Simulation summary

Stillinger-Weber (force field) gives wurtzite cadmium sulphide (+6.75% shear strain between [0001] and [1-100]) a wavenumber of the lowest-lying optical phonon at the Brillouin zone centre (negative if imaginary) of 94.40 cm^-1. MACE-MPA-0 (machine-learned potential) predicts that CoPtCu4 (space group R-3m) has an enthalpy of formation of 0.48 eV per atom. DFT-PBE predicts that orthorhombic La₃Ge₂N₃O₄ (space group Immm, orthorhombic) has a computed band gap of 0.30 eV. GW (G0W0@PBE) predicts that OsRuAs4 (space group P2/m) (-0.75% uniaxial strain along [001]) has a computed band gap of 0.89 eV. DFT-PBE gives rhombohedral nickel trifluoride (space group R3̄c, rhombohedral) a density ρ of 4.252 g/cc, a mean nearest-neighbor separation of 1.888 Å, a lattice parameter along the a axis of 4.900 Å, a lattice parameter c of 13.04 Å and a mean bond length between the Ni site and its 6 nearest neighbours of 1.888 Å. DFT-PBE gives Rh2O3(II)-type indium(III) oxide a density ρ of 7.178 g/cc, a mean nearest-neighbor separation of 2.170 Å, a lattice parameter along the a axis of 8.085 Å, a b lattice parameter of 5.591 Å, a lattice parameter c of 5.683 Å and a smallest separation between any indium atom and another atom of 2.163 Å. Experimentally, In2O3 (Pbcn) has a = 7.929, b = 5.482, c = 5.59 Å (powder, on the paper's own axes). Experimentally, In2O3 (bcc, Ia-3) has a density of 7.18 g/cm³. PET-OMAD-S (machine-learned potential) predicts that cubic GaCu (space group Pm3̄m, cubic) has an enthalpy of formation of 0.00 eV per atom. PET-OMat-S+D3(BJ) (machine-learned potential) gives zinc-blende AlP (space group F-43m) a theoretical Vickers hardness (Hv, empirical model) of 7.196 GPa, a polycrystalline longitudinal sound velocity of 7.985 km s⁻¹, a transverse sound velocity vt of the polycrystalline aggregate of 4.480 km s⁻¹ and a Debye temperature ΘD from the average sound velocity of 544.4 K. Measurements on it find a Knoop hardness of 500 kgf/mm² (zincblende) and a Debye temperature of 687 K (300 K). PET-OMat-S (machine-learned potential) predicts that orthorhombic ordered Hf₀.₅Zr₀.₅MoN₂ (space group Pmm2, orthorhombic) (Pmm2 order with 46% unlike pairs) has a V/N of 10.8 Å^3/atom. DFT-PBE gives rhombohedral ordered Ge₀.₁Si₀.₉ (space group R3m, rhombohedral) (+2% uniaxial strain along [1-100], other dimensions held) (remark: doubtful: the k-points may have missed a band edge, or a crossing of bands) an electron effective mass of 0.29 m₀. optB88-vdW predicts that monoclinic WTiO₅ (space group Pm, monoclinic) (-2% biaxial strain in the (001) plane) has an electron effective mass of 0.63 m₀. HSE06@PBE predicts that a sheet of SnSiS2Se2 has a computed band gap of 0.96 eV. SevenNet-l3i5 (machine-learned potential) gives cubic OsMoTa₂ (space group Fm3̄m, cubic) (-1.5% biaxial strain in the (001) plane) (remark: without LO-TO splitting) a highest Γ-point phonon frequency of 149 cm^-1. DFT-HSE06 predicts that monoclinic Al₃B₅As₈ (space group Pm, monoclinic) has a computed band gap of 0.00 eV. DFT-PBE predicts that trigonal Ti₂CN (space group P3m1, trigonal) (-1.2% uniaxial strain along [0001]) has a V/N of 9.8 Å^3/atom. DFT-PBE predicts that tetragonal Pb₃NiP₄ (space group I4̄2m, tetragonal) (+2% biaxial strain in the (100) plane) has a computed band gap of 0.00 eV. DFT-PBEsol predicts that tetragonal GaNO₄ (space group I4̄, tetragonal) has a c33 of 70.58 GPa and a c44 of 35.75 GPa. DFT-PBEsol gives tetragonal ordered InP₀.₅As₀.₅ (space group P4̄m2, tetragonal) (+3% uniaxial strain along [001]) a V/N of 27.0 Å^3/atom. DFT-PBEsol gives an atomically thin sheet of ordered Sb₂S₁.₅Se₀.₅Te (+1% uniaxial strain along a shortest lattice vector) a wavenumber of the lowest-lying optical phonon at the Brillouin zone centre (negative if imaginary) of 31.14 cm^-1. SevenNet-0 (machine-learned potential) gives tetragonal ordered Ga₀.₅Al₀.₅Bi (space group P4̄m2, tetragonal) (+4.5% shear strain between [100] and [001]) a wavenumber of the lowest-lying optical phonon at the Brillouin zone centre (negative if imaginary) of 48.38 cm^-1. DFT-r2SCAN predicts that cristobalite-like boron phosphate has a c33 of 177.7 GPa, a c44 of 70.52 GPa, a Poisson's ratio (Voigt–Reuss–Hill average) of 0.118, a polycrystalline longitudinal sound velocity of 7.386 km s⁻¹, a transverse sound velocity vt of the polycrystalline aggregate of 4.861 km s⁻¹ and a Debye temperature ΘD from the average sound velocity of 723.5 K. GFN1-xTB (tight binding) predicts that trigonal Ge₃C (space group P3m1, trigonal) has a bulk elastic modulus of 95 GPa. PET-OMAD-S (machine-learned potential) predicts that hexagonal VTaN₂ (space group P6̄m2, hexagonal) has an enthalpy of formation of -1.33 eV per atom. MACE-MPA-0 (machine-learned potential) predicts that hexagonal FeSc₅Sb₃ (space group P6₃/mcm, hexagonal) has a Hill shear modulus of 33.93 GPa, a Young's modulus (Voigt–Reuss–Hill average) of 86.72 GPa, a c11 of 133.1 GPa, a c12 of 59.11 GPa, a c13 of 29.84 GPa and a c33 of 97.18 GPa.